| Compound | Symmetry | Method | Average volume per atom [Å³/atom] | experimental value |
|---|---|---|---|---|
| Ga3AlN3As | Pm | DFT-r2SCAN | 13.6 | - |
| SrMg2AsSb | P3m1 | DFT-r2SCAN | 27.7 | - |
| double perovskite barium calcium tungstate | Fm-3m | r²SCAN+rVV10+SOC | 14.7 | Ba2CaWO6 (I4/m): volume = 14.81 Å³/atom (diffraction) |
| RbB3S5 | P1 | r²SCAN+SOC | 22.1 | - |